Computed values

Crystal  Space group  Case  Functional  Cell volume per atom [Å^3/atom]  measured
half-Heusler PtTiGe  F-43m, no. 216  P = 10 GPa  HSE12s  16  -
RhIrP2S2  P2_1, no. 4  -  GGA-PBEsol  15  -
HfTa2B6  P6/mmm, no. 191  -  r²SCAN  9  -
Bi2Ca  Cmcm, no. 63  -  MACE-MPA-0 (machine-learned potential)  32  volume = 30.82 Å³/atom (diffraction)
In5PSb4  Imm2, no. 44  -  GGA-PBEsol  33  -
Pd5ScSi  P4/mmm, no. 123  -  GGA-PBEsol  15  -
ScInO3  Pmn21  -  MACE-MPA-0 (machine-learned potential)  12  -
Cu2ZrSi2  Fmmm, no. 69  -  TM  14  -
Sn2Pb2SeTe3  R3m, no. 160  -  rev-vdW-DF2  33  -
LaBiO4  I41/a  -  r2SCAN+D3(BJ)  15  -
NiPSe  Pmn2_1, no. 31  -  LDA  15  -
Sn2GeSi  P3m1, no. 156  -  PET-OMAD-S (machine-learned potential)  28  -